Calculated properties

DFT (PBEsol) gives IrCoGeSi (space group No. 4) a unit cell dimension a of 4.653 Å, a unit-cell parameter b of 4.618 Å, a lattice constant c of 4.699 Å, a calculated density of 11.57 g/cc, a mean distance to the closest neighbouring atom of 2.383 Å and an interaxial angle β in the conventional cell of 90.87 deg.
DFT (PBEsol) gives Pb substituting for Zr (site 2 of 3) in HfZr5N6 (space group P-1) (1 in 10) a unit cell dimension a of 3.251 Å, a unit-cell parameter b of 5.639 Å, a lattice constant c of 8.586 Å, a doped-site bond distance d_avg, averaged over the 6 nearest neighbours of 2.460 Å and a per-atom volume change ΔV/V0 of 3.549 %.
PBE+D3(BJ) predicts that Ta substituting for Mo in NbMoS4 (space group P-6m2) (1 in 4) has a unit cell dimension a of 3.249 Å, a lattice constant c of 11.92 Å, a doped-site bond distance d_avg, averaged over the 6 nearest neighbours of 2.448 Å and a per-atom volume change ΔV/V0 of 1.358 %.
DFT (PBE) predicts that Cs₂PdHgCl₆ (space group No. 139) has a unit cell dimension a of 7.661 Å, a lattice constant c of 10.98 Å, a calculated density of 4.048 g/cc, a mean distance to the closest neighbouring atom of 2.643 Å and a ⟨dNN⟩ for Cl of 2.341 Å. Experiment gives Cs2PdHgCl6 (I4/mmm) a = 7.432, c = 10.874 Å (diffraction).
DFT (PBE) predicts that Li_Cu in MgCu₂ (space group No. 227) (1/16 substitution) has a unit cell dimension a of 7.064 Å, a doped-site bond distance d_avg, averaged over the 6 nearest neighbours of 2.495 Å and a per-atom volume change ΔV/V0 of 0.611 %.
DFT (PBE) gives Pb_Ga in GaAlNAs (space group No. 160) (1/7 substitution) a unit cell dimension a of 3.491 Å, a lattice constant c of 19.12 Å, an average nearest-neighbor distance at the doped site of 2.648 Å and a per-atom volume change ΔV/V0 of 1.245 %.
DFT (PBEsol) predicts that AgAl (space group No. 156) has a unit cell dimension a of 2.895 Å and a lattice constant c of 18.01 Å.
r2SCAN meta-GGA gives cuprite Cu₂O a unit cell dimension a of 4.256 Å, a calculated density of 6.162 g/cc, a mean distance to the closest neighbouring atom of 1.843 Å and a closest atom–atom distance of 1.843 Å. Experiment gives it a = 4.26 Å (cubic) and a density of 6 g/cm³ (cubic).